Computed values

We ran optB86b-vdW on B1 YAs (-4.5% (001) biaxial strain) and found that its electronic density of states near the Fermi level (within about 0.2 eV) is 0.117 states/eV per atom, its E(ε) − E(0) is 76.96 meV atom⁻¹ and its mean in-plane stress σ∥ (positive = tensile) is -12.67 GPa. When CsCl-type MgPd (Pm-3m) (+1% biaxial strain in the (001) plane) is calculated with RPBE, the electronic density of states near the Fermi level (within about 0.2 eV) is 0.387 states/eV per atom, the orientationally averaged unscreened plasma frequency is 7.240 eV, the ab-plane unscreened plasma frequency is 7.722 eV, the c-axis unscreened plasma energy is 6.165 eV, the directionally averaged resistivity–mean free path product is 8.988 10⁻¹⁶ Ω m² and the ρλ perpendicular to the c-axis is 8.389 10⁻¹⁶ Ω m². When GaPtLi₂ (#216) is calculated with PBEsol, the electronic density of states near the Fermi level (within about 0.2 eV) is 0.335 states/eV per atom, the ⟨vF⟩ is 8.752 10⁵ m/s, the G_Hill is 36.56 GPa, the VRH-averaged elastic modulus E is 96.93 GPa, the elastic stiffness constant C11 is 111.9 GPa and the elastic stiffness constant C12 is 83.12 GPa. When NbHfC₂ (#123) is calculated with PBE, the electronic density of states near the Fermi level (within about 0.2 eV) is 0.304 states/eV per atom, the ⟨vF⟩ is 6.993 10⁵ m/s, the G_Hill is 196.4 GPa, the VRH-averaged elastic modulus E is 474.5 GPa, the elastic stiffness constant C11 is 520.2 GPa and the elastic stiffness constant C12 is 173.6 GPa. When rutile OsO₂ (-4.5% (110) biaxial strain) is calculated with PBE, the electronic density of states near the Fermi level (within about 0.2 eV) is 0.661 states/eV per atom, the E(ε) − E(0) is 116.5 meV atom⁻¹ and the mean in-plane stress σ∥ (positive = tensile) is -40.22 GPa. We ran PBE on PdNi₃ (#194) and found that its electronic density of states near the Fermi level (within about 0.2 eV) is 1.926 states/eV per atom, its spin polarisation in the vicinity of the Fermi level is -83.09 % and its largest on-site spin moment is 0.725 Bohr magnetons. We ran MS2 on theta-TaN (#187) and found that its electronic density of states near the Fermi level (within about 0.2 eV) is 0.028 states/eV per atom. We ran PBE on AlNiCuTa (#99) and found that its electronic density of states near the Fermi level (within about 0.2 eV) is 0.699 states/eV per atom and its ⟨vF⟩ is 4.541 10⁵ m/s. We ran LDA on Al₃Ag (#221) and found that its electronic density of states near the Fermi level (within about 0.2 eV) is 0.337 states/eV per atom. When CrB-type NiB (-1.6% (100) biaxial strain) is calculated with PBEsol, the electronic density of states near the Fermi level (within about 0.2 eV) is 0.290 states/eV per atom, the ⟨vF⟩ is 4.414 10⁵ m/s, the orientationally averaged unscreened plasma frequency is 4.709 eV, the directionally averaged resistivity–mean free path product is 11.88 10⁻¹⁶ Ω m², the E(ε) − E(0) is 5.193 meV atom⁻¹ and the mean in-plane stress σ∥ (positive = tensile) is -7.019 GPa. We ran r2SCAN on HfZrCN (#123) and found that its electronic density of states near the Fermi level (within about 0.2 eV) is 0.222 states/eV per atom, its ⟨vF⟩ is 9.035 10⁵ m/s, its G_Hill is 196.3 GPa, its VRH-averaged elastic modulus E is 469.5 GPa, its elastic stiffness constant C11 is 509.7 GPa and its elastic stiffness constant C12 is 146.9 GPa. We ran optB86b-vdW on PdIn (#221) and found that its electronic density of states near the Fermi level (within about 0.2 eV) is 0.382 states/eV per atom, its ⟨vF⟩ is 9.688 10⁵ m/s, its orientationally averaged unscreened plasma frequency is 7.641 eV and its directionally averaged resistivity–mean free path product is 8.838 10⁻¹⁶ Ω m². When NbTiSiGe (#35) is calculated with rev-vdW-DF2, the electronic density of states near the Fermi level (within about 0.2 eV) is 0.514 states/eV per atom and the ⟨vF⟩ is 4.028 10⁵ m/s. We ran PBE on bcc Li (at 3 GPa) and found that its electronic density of states near the Fermi level (within about 0.2 eV) is 0.462 states/eV per atom, its ⟨vF⟩ is 8.254 10⁵ m/s, its G_Hill is 4.52 GPa, its VRH-averaged elastic modulus E is 12.74 GPa, its elastic stiffness constant C11 is 24.07 GPa and its elastic stiffness constant C12 is 22.96 GPa. As measured, Li (Im-3m) at ambient pressure has a shear modulus of 4.24 GPa, a C11 of 13.4 GPa (single crystal, 298 K) and a C12 of 11.3 GPa (single crystal, 298 K). As measured, Li (bcc, Im-3m) at ambient pressure has a Young's modulus of 11.47 GPa (83 K). We ran PBE on NbZrN (#156) (cell parameters taken from ZrWN) and found that its electronic density of states near the Fermi level (within about 0.2 eV) is 0.384 states/eV per atom and its ⟨vF⟩ is 3.508 10⁵ m/s. We ran PBEsol on kotulskite (PdTe) (P63/mmc) (+1.5% biaxial strain in the (0001) plane, other dimensions held) and found that its electronic density of states near the Fermi level (within about 0.2 eV) is 0.519 states/eV per atom, its ⟨vF⟩ is 5.772 10⁵ m/s, its orientationally averaged unscreened plasma frequency is 6.008 eV, its ab-plane unscreened plasma frequency is 5.504 eV, its c-axis unscreened plasma energy is 6.906 eV and its directionally averaged resistivity–mean free path product is 9.466 10⁻¹⁶ Ω m². When D022 Al₃V (+2% (001) biaxial strain) is calculated with PBEsol (remark: doubtful), the electronic density of states near the Fermi level (within about 0.2 eV) is 0.222 states/eV per atom. When L10 AlTi (at 20 GPa) is calculated with PBEsol, the electronic density of states near the Fermi level (within about 0.2 eV) is 0.836 states/eV per atom, the ⟨vF⟩ is 3.974 10⁵ m/s, the orientationally averaged unscreened plasma frequency is 5.449 eV, the ab-plane unscreened plasma frequency is 5.608 eV, the c-axis unscreened plasma energy is 5.116 eV and the directionally averaged resistivity–mean free path product is 7.667 10⁻¹⁶ Ω m². When delta-TiH2 (Fm-3m) is calculated with PBE, the electronic density of states near the Fermi level (within about 0.2 eV) is 0.587 states/eV per atom and the ⟨vF⟩ is 1.920 10⁵ m/s. When Heusler SnNi₂Li is calculated with SCAN, the electronic density of states near the Fermi level (within about 0.2 eV) is 0.607 states/eV per atom and the ⟨vF⟩ is 5.300 10⁵ m/s. We ran PBEsol on Ga₂RhLi (#225) and found that its electronic density of states near the Fermi level (within about 0.2 eV) is 0.372 states/eV per atom, its ⟨vF⟩ is 8.392 10⁵ m/s, its G_Hill is 42.49 GPa, its VRH-averaged elastic modulus E is 114.4 GPa, its elastic stiffness constant C11 is 141.8 GPa and its elastic stiffness constant C12 is 114.6 GPa. We ran PW91 on SiSn (#166) and found that its electronic density of states near the Fermi level (within about 0.2 eV) is 0.238 states/eV per atom and its ⟨vF⟩ is 4.386 10⁵ m/s. When B2 AuZn (Pm-3m) is calculated with rev-vdW-DF2, the electronic density of states near the Fermi level (within about 0.2 eV) is 0.242 states/eV per atom, the ⟨vF⟩ is 14.60 10⁵ m/s, the orientationally averaged unscreened plasma frequency is 9.419 eV and the directionally averaged resistivity–mean free path product is 8.252 10⁻¹⁶ Ω m². When Cu₂SnSb (#187) is calculated with PBEsol, the electronic density of states near the Fermi level (within about 0.2 eV) is 0.384 states/eV per atom, the ⟨vF⟩ is 8.456 10⁵ m/s, the orientationally averaged unscreened plasma frequency is 7.234 eV, the ab-plane unscreened plasma frequency is 7.577 eV, the c-axis unscreened plasma energy is 6.493 eV and the directionally averaged resistivity–mean free path product is 9.836 10⁻¹⁶ Ω m². When TaRhRu2 (P4/mmm) is calculated with LDA, the electronic density of states near the Fermi level (within about 0.2 eV) is 0.928 states/eV per atom and the ⟨vF⟩ is 4.848 10⁵ m/s. When Nb (Im-3m) (-3% uniaxial strain along [110]) is calculated with PBEsol, the electronic density of states near the Fermi level (within about 0.2 eV) is 1.446 states/eV per atom, the ⟨vF⟩ is 5.780 10⁵ m/s, the orientationally averaged unscreened plasma frequency is 9.443 eV, the directionally averaged resistivity–mean free path product is 3.817 10⁻¹⁶ Ω m² and the σ_uniaxial (tensile > 0) is -1.700 GPa. When unstrained Nb (Im-3m) is measured, the plasma energy is 7.91 eV (from infrared Drude fit, optical) and the product of resistivity and mean free path is 3.72 10⁻¹⁶ Ω m² (the material constant of Mayadas et al.). We ran PW91 on B2 AlNi (#221) and found that its electronic density of states near the Fermi level (within about 0.2 eV) is 0.407 states/eV per atom and its ⟨vF⟩ is 7.462 10⁵ m/s. When orthorhombic OsB₂ (+2.4% (010) biaxial strain) is calculated with PBEsol, the electronic density of states near the Fermi level (within about 0.2 eV) is 0.225 states/eV per atom, the orientationally averaged unscreened plasma frequency is 4.515 eV, the directionally averaged resistivity–mean free path product is 14.67 10⁻¹⁶ Ω m², the E(ε) − E(0) is 21.11 meV atom⁻¹ and the mean in-plane stress σ∥ (positive = tensile) is 14.90 GPa. We ran r2SCAN on Cu₂InSb (#187) and found that its electronic density of states near the Fermi level (within about 0.2 eV) is 0.281 states/eV per atom, its ⟨vF⟩ is 10.25 10⁵ m/s, its G_Hill is 36.72 GPa, its VRH-averaged elastic modulus E is 96.72 GPa, its elastic stiffness constant C11 is 129.3 GPa and its elastic stiffness constant C12 is 84.35 GPa. When D03 Mg₃La is calculated with PBE, the electronic density of states near the Fermi level (within about 0.2 eV) is 0.529 states/eV per atom. We ran WC on AlB2-type ZrB₂ (at 7.5 GPa) and found that its electronic density of states near the Fermi level (within about 0.2 eV) is 0.100 states/eV per atom. We ran r2SCAN on 4H-Ag (#194) (at 5 GPa) and found that its electronic density of states near the Fermi level (within about 0.2 eV) is 0.259 states/eV per atom, its ⟨vF⟩ is 14.31 10⁵ m/s, its orientationally averaged unscreened plasma frequency is 9.278 eV, its ab-plane unscreened plasma frequency is 9.230 eV, its c-axis unscreened plasma energy is 9.375 eV and its directionally averaged resistivity–mean free path product is 8.444 10⁻¹⁶ Ω m². Experiment gives Ag (Fm-3m) at ambient pressure a plasma energy of 8.9 eV (Drude fit to optical data), a plasma energy of 9.1 eV (Drude, interband term separate) and a plasma energy of 9.1 eV (300 K, infrared Drude fit).